Computed values

inverse spinel nickel(II) aluminate (space group Imma) by r2SCAN+rVV10 -> net magnetization 0.00 μB/atom
yttrium beryllium carbide (Y2BeC2) (space group I4/mmm) by DFT (r2SCAN) -> net magnetization 0.00 μB/atom
rubidium potassium vanadium oxide (RbK2VO4) (space group Cc) by DFT (r2SCAN) -> net magnetization 0.00 μB/atom
strontium technetium rhodium silicide (SrTcRhSi2) (space group P4/nmm) by DFT (r2SCAN) (remark: the magnetic order is undecided) -> net magnetization 0.19 μB/atom
Ni4CoFe4S8 (space group F-43m) by DFT-PBE -> net magnetization 0.00 μB/atom
OsF4 (space group Fdd2) by DFT (r2SCAN) -> net magnetization 0.40 μB/atom
Be2MnO4 (space group C2/m) by r2SCAN+U -> net magnetization 0.00 μB/atom
Al7CrH4O14 (space group P21) by r2SCAN+U (remark: the magnetic order is undecided) -> net magnetization 0.12 μB/atom
Li3Bi (trilithium bismuthide) (space group P3m1) by DFT (r2SCAN) -> net magnetization 0.00 μB/atom
KWSbO6 (space group C2) by DFT (r2SCAN) -> net magnetization 0.00 μB/atom
Bi2Cl3InTe3 (space group R3) by r2SCAN+rVV10 -> net magnetization 0.00 μB/atom
NaFeO2 (sodium ferrite) (space group P63/mmc) by r2SCAN+rVV10 -> net magnetization 0.00 μB/atom [measured: NaFeO2 (R-3m): saturation moment per atom = 1.25 μB (in a saturating field, pulsed-field magnetization to 25 T)]